DFT results

We ran DD-RSH-CAM with spin-orbit coupling on LaCO (C2/m) and found that its calculated bandgap energy is 5.4 eV.

When monoclinic dysprosia is calculated with HSE06 hybrid DFT (remark: 4f levels left out), the calculated bandgap energy is 5.6 eV. Measurements on Dy2O3 (Ia-3) find a band gap of 4.9 eV.

We ran G0W0 with spin-orbit coupling on MgZn$_2$Se$_3$ (Cc) and found that its calculated bandgap energy is 3.1 eV.

We ran HSE06 hybrid DFT on Sr$_2$ZnTeO$_6$ (C2/m) and found that its calculated bandgap energy is 3.5 eV. In experiments on it, the band gap is 4.14 eV (powder, 298 K, diffuse reflectance).

When K$_3$B$_5$O$_8$(OH)$_2$ (Fdd2) is calculated with r2SCANh, the calculated bandgap energy is 6.4 eV.

We ran r2SCAN0 on PbSiO$_3$ (lead metasilicate) (P2/c) and found that its calculated bandgap energy is 5.2 eV.

We ran HSE06 hybrid DFT on GaGeO$_3$ (Cc) and found that its calculated bandgap energy is 3.0 eV.

We ran DD-r2SCANH with spin-orbit coupling on Cu$_2$AlBS$_4$ (I$\bar{4}$) and found that its calculated bandgap energy is 3.1 eV.

When ordered Sc$_{0.25}$Al$_{0.75}$N (Pmn2$_1$) is calculated with HSE06 hybrid DFT, the calculated bandgap energy is 5.0 eV.

We ran DFT (PBEsol) on CaNb$_2$Tc$_3$ (P4/mmm) and found that its calculated bandgap energy is 0.0 eV.

We ran HSE06 hybrid DFT on half-Heusler ZrCoBi and found that its calculated bandgap energy is 1.3 eV.

When MgCd$_2$Te$_3$ (Cc) is calculated with r2SCAN+rVV10, the calculated bandgap energy is 1.8 eV.

When Sr$_6$Nb$_2$O$_{11}$ (P1) is calculated with r2SCANh, the calculated bandgap energy is 4.9 eV.

We ran DFT (PBEsol) on ScHfSn (P4/nmm) and found that its calculated bandgap energy is 0.0 eV.

We ran r2SCAN meta-GGA on LiIr$_3$ (Imm2) and found that its calculated bandgap energy is 0.0 eV.

When InNb$_3$O$_9$ (P2$_1$/m) is calculated with HSE06 hybrid DFT, the calculated bandgap energy is 4.0 eV.

When half-Heusler TiPtSn (start: r²SCAN) is calculated with GW (G0W0 from r2SCAN), the calculated bandgap energy is 1.0 eV.

We ran r2SCAN meta-GGA on SrCd$_3$O$_4$ (Cmmm) and found that its calculated bandgap energy is 0.7 eV.

When TmCuIn$_2$ (I4/mmm) is calculated with r2SCAN meta-GGA (remark: 4f levels left out), the calculated bandgap energy is 0.0 eV.

We ran r2SCAN meta-GGA on B2 lithium aluminide and found that its calculated bandgap energy is 0.0 eV. Measurements on LiAl (NaTl type, Fd-3m) find a band gap of 0 eV (metallic, no gap).

When Y$_2$Ni$_2$Sn (Immm) is calculated with r2SCAN meta-GGA, the calculated bandgap energy is 0.0 eV.

We ran HSE06 hybrid DFT on YF3 (P-3c1) and found that its calculated bandgap energy is 10.0 eV.

We ran HSE06 hybrid DFT on ordered SnSe$_{0.5}$S$_{0.5}$ (P2$_1$/c) and found that its calculated bandgap energy is 1.1 eV.

When juangodoyite Na$_2$Cu(CO$_3$)$_2$ is calculated with r2SCAN+U, the calculated bandgap energy is 2.0 eV.